Computed values

Nb3Ta3C2N4 (Cm), +1% biaxial strain in the (001) plane by DFT-PBEsol => volume per atom 10.7 Å3/atom
In2Ga3As5 (R3m) by DFT (LDA) => volume per atom 24.4 Å3/atom
anatase TiO2 (I41/amd), -1% biaxial strain in the (001) plane by GFN1-xTB (tight binding) => volume per atom 10.1 Å3/atom; vs experimental value: unstrained TiO2 (I41/amd): volume 11.37 Å³/atom (298 K, diffraction)
Zn2CdMgS4 (P3m1) by MACE-MPA-0 (machine-learned potential) => volume per atom 22.4 Å3/atom